1. orthorhombic SiSe2, -1.5% biaxial strain parallel to (001): PBEsol+D3 (remark: doubtful: it relaxed to a cell whose proportions differ from the given one's by over 8%) orientationally averaged effective hole mass (harmonic average) 0.915 m_0, ΔE vs. the undeformed cell 1.644 meV per atom, ⟨σ∥⟩ (tension positive) -0.781 GPa
2. CdSn3S4 (space group R-3m), under uniaxial strain of +1.5% in the [0001] direction: DFT (PBE) ΔE vs. the undeformed cell 0.904 meV per atom, uniaxial stress σ (positive in tension) 0.853 GPa
3. c-Na3SbS4: DFT (PBEsol) bulk modulus B 25 GPa
4. Al5C3N (space group P63/mmc): DFT (PBEsol) calculated band gap Eg 1.36 eV; vs observed: Al5C3N (alloy, P63/mmc): band gap 2.2 eV
5. IrSe2 (space group P42/mnm): LAK cell volume per atom 21.5 A^3/atom; vs observed: IrSe2 (Pnma): volume 19.35 Å³/atom (diffraction)
6. ordered Al0.75Ga0.25N (space group Pm-3m), +2.25% biaxial strain parallel to (001): DFT (PBE) ΔE vs. the undeformed cell 10.54 meV per atom, ⟨σ∥⟩ (tension positive) 8.184 GPa
7. Y3BiO4Se2 (space group Amm2), -0.5% biaxial strain parallel to (010): DFT (r2SCAN) electron effective mass 0.92 m_0
8. MnSiCO (space group Cm), (001) biaxial strain, ε∥ = +1.5%, ε⊥ = 0: MACE-MPA-0 (machine-learned potential) ΔE vs. the undeformed cell 5.625 meV per atom, ⟨σ∥⟩ (tension positive) 4.840 GPa
9. KNbO3 (space group Amm2), -2.25% biaxial strain parallel to (100): PBE0 (remark: doubtful: it includes the strain energy of another functional's geometry) ΔE vs. the undeformed cell 18.20 meV per atom
10. HfSiO4 (space group Cmmm), at 3 gigapascals: PET-OMAD-S (machine-learned potential) cell volume per atom 10.0 A^3/atom; vs observed: HfSiO4 (I41/amd) at ambient pressure: volume 10.73 Å³/atom (diffraction)
11. Mo4GaTe8 (space group F-43m), -1% biaxial strain parallel to (001): DFT (PBE) maximum local spin moment 0.186 Bohr magnetons, ΔE vs. the undeformed cell 2.192 meV per atom, ⟨σ∥⟩ (tension positive) -1.319 GPa
12. hexagonal close-packed La, under uniaxial strain of +2.4% in the [11-20] direction: PET-MAD-S 1.6 (machine-learned potential) (remark: doubtful: it relaxed to a cell whose proportions differ from the given one's by over 8%) cell volume per atom 37.0 A^3/atom; vs observed: unstrained La (Fm-3m): volume 37.30 Å³/atom (diffraction)
13. ordered Sn0.5Ge0.5Se2 (space group P-3m1): PBE+D3 E_f -0.22 eV per atom
14. Ga4C (space group R-3m), (0001) biaxial strain, ε∥ = +1%, ε⊥ = 0: DFT (PBE) average DOS within approximately ±0.4 eV of the Fermi level 0.314 states/eV per atom, ΔE vs. the undeformed cell 1.126 meV per atom, ⟨σ∥⟩ (tension positive) 1.035 GPa
15. Pr2O3 (space group P-3m1), +1% uniaxial strain along [0001]: DFT (PBEsol) cell parameter a 3.771 Å, c-axis lattice parameter 5.917 Å, mass per unit volume 7.515 g/cm^3, average nearest-neighbour interatomic distance 2.341 Å, d_min(O–first shell) 2.274 Å, longest O bond length in the first coordination shell 2.610 Å; vs observed: unstrained Pr2O3 (A-type (hexagonal La2O3 type), P-3m1): a = 3.85, c = 6 Å; unstrained Pr2O3 (trigonal, P-3m1): density 6.88 g/cm³
16. MnNiSb6 (space group C2/m): DFT (LDA) calculated band gap Eg 0.00 eV